First-principles data

Calculations on K2NaNb3O9 in No. 156 with DFT-PBE (remark: doubtful) yield a direction-averaged hole mass mh (harmonic mean) of 1.671 mₑ.
With DFT (LDA), we obtain for the (001) face of rock-salt titanium carbide (17.2 Å slab) (remark: doubtful: it includes the strain energy of another functional's geometry) a surface formation energy of 2.09 J/m^2. Experiment gives TiC (Fm-3m) a mean surface energy of 1.19 J/m² (face).
Calculations on Sn2Ge3Se2Te2S in No. 8 with DFT-PBEsol yield a V/N of 25.3 A^3/atom.
With vdW-DF2, we obtain for the neutral point defect H_i in platinum in No. 225 (relative to the pure elements, supercell of 27 atoms) (remark: doubtful: it includes the strain energy of another functional's geometry) an E_f of 1.37 eV.
With DFT-PBEsol, we obtain for the (110) face of monoclinic Cr3Te4 (3.7 Å slab) a magnetic moment per atom of 1.43 μB per atom.
Calculations on InGa2PAs2 in No. 156 with DFT-HSE06 yield a calculated band gap of 0.92 eV.
With DFT-PBEsol, we obtain for Ir4Ni4Ge3Si5 in No. 6 an average DOS within approximately ±0.4 eV of the Fermi level of 0.335 states/eV per atom.
With DFT-PBEsol, we obtain for the (001) face of Mg2ZnO3 in No. 71 (13.6 Å slab) an electron affinity (EA) of 3.03 eV.
Calculations on YScGaAlN4 in No. 10 with PET-OMAD-S (machine-learned potential) (remark: doubtful: the cell and its end members may not have kept one structure) yield an E_mix (ref. YSc2AlN4 and YGa2AlN4, both P2/m) of 62.53 meV per atom.
Calculations on zabuyelite (lithium carbonate) in No. 15 with DFT-PBEsol yield a V/N of 9.7 A^3/atom. As measured, it has a volume of 9.88 Å³/atom (diffraction).
Calculations on the (10-10) face of Ti2InN3 in No. 164 (10.6 Å slab) with DFT-PBE yield an average DOS within approximately ±0.2 eV of the Fermi level of 0.306 states/eV per atom.
With DFT-PBEsol, we obtain for rock-salt hafnium nitride in No. 225 an a-axis lattice constant of 4.490 Å. As measured, it has a = 4.525 Å.